DFT results

According to DFT-r2SCAN, TiLiNaTeO6 (R3) has a volume of 11.6 Å³ per atom. According to SevenNet-l3i5 (machine-learned potential), Sn4MgSe5 (C2/m) has a volume of 26.7 Å³ per atom. At the DFT-PBEsol level, MnFe3Co3 (Fmm2) shows a volume of 10.8 Å³ per atom. At the MACE-MPA-0 (machine-learned potential) level, BaCa2MgSnSiO8 (P3) shows a volume of 14.0 Å³ per atom. At the PET-OMat-S (machine-learned potential) level, Ni6Nb5Ti (Immm) shows a volume of 14.3 Å³ per atom. At the PET-OMat-S (machine-learned potential) level, PdHfSb (P-62m) shows a volume of 19.8 Å³ per atom. At the SevenNet-l3i5 (machine-learned potential) level, Ag5PtNi3 (Imm2) shows a volume of 15.5 Å³ per atom. According to SevenNet-l3i5 (machine-learned potential), SnV2O6 (P-31m) has a volume of 11.0 Å³ per atom. According to MS-B86bl, AuInAs2 (P-1) has a volume of 22.0 Å³ per atom. At the DFT-r2SCAN level, Y5Pd4In (P4/mmm) shows a volume of 22.4 Å³ per atom. At the r2SCAN+SOC level, Ga2AlZn3Hf (C2/m) shows a volume of 17.7 Å³ per atom. According to DFT-HSE06, Ca6HfSe2S6 (Fm-3m) has a volume of 25.1 Å³ per atom. At the DFT-PBEsol level, Mg2PbGe3Sn2Se8 (C2/m) shows a volume of 23.4 Å³ per atom. According to PET-OMAD-S (machine-learned potential), NbTaTi (I4mm) has a volume of 17.2 Å³ per atom. According to TM, ScNa2SbS4 (P2/m) has a volume of 20.9 Å³ per atom. According to DFT-r2SCAN, Ca5Zn4Ga (P4/mmm) has a volume of 24.4 Å³ per atom. At the MACE-MPA-0 (machine-learned potential) level, AgPdYMg (F-43m) shows a volume of 20.5 Å³ per atom. At the DFT-r2SCAN level, VW3N4 (Imm2) shows a volume of 9.8 Å³ per atom. At the rev-vdW-DF2 level, Cu2STe (P4mm) shows a volume of 19.3 Å³ per atom. According to MACE-MPA-0 (machine-learned potential), NiIrBaSi2 (I-4m2) has a volume of 20.5 Å³ per atom. According to DFT (LDA), CuI2Cl (P21/m) has a volume of 26.7 Å³ per atom. At the DFT-r2SCAN level, Mn2TaGe (Fm-3m) shows a volume of 14.5 Å³ per atom. According to DFT-PBEsol, Ni3Fe2V (P4/mmm) has a volume of 11.0 Å³ per atom. At the DFT-PBEsol level, Fe3MoSi2 (P4/mmm) shows a volume of 11.1 Å³ per atom. According to DFT-PBEsol, SnRuCa (P4/nmm) has a volume of 23.1 Å³ per atom. According to DFT-PBEsol, LiAg3Hg2Si2Se8 (P1) has a volume of 24.8 Å³ per atom. At the DFT-r2SCAN level, Hg2MgSTe2 (P1) shows a volume of 31.3 Å³ per atom. At the PET-MAD-S 1.6 (machine-learned potential) level, Sc6AsP2Sb2Bi (C2/m) shows a volume of 22.5 Å³ per atom. According to DFT-HSE06, NiY3Te (P21/m) has a volume of 26.2 Å³ per atom. At the SevenNet-0 (machine-learned potential) level, Sc2BiY5O12 (P1) shows a volume of 14.8 Å³ per atom. At the PET-OMAD-S (machine-learned potential) level, Zr2TiN2 (C2/m) shows a volume of 13.2 Å³ per atom. According to DFT-PBEsol, trinickel disulphide (Ni3S2) (R32) has a volume of 12.9 Å³ per atom. In the lab, it shows a volume of 13.60 Å³/atom (diffraction).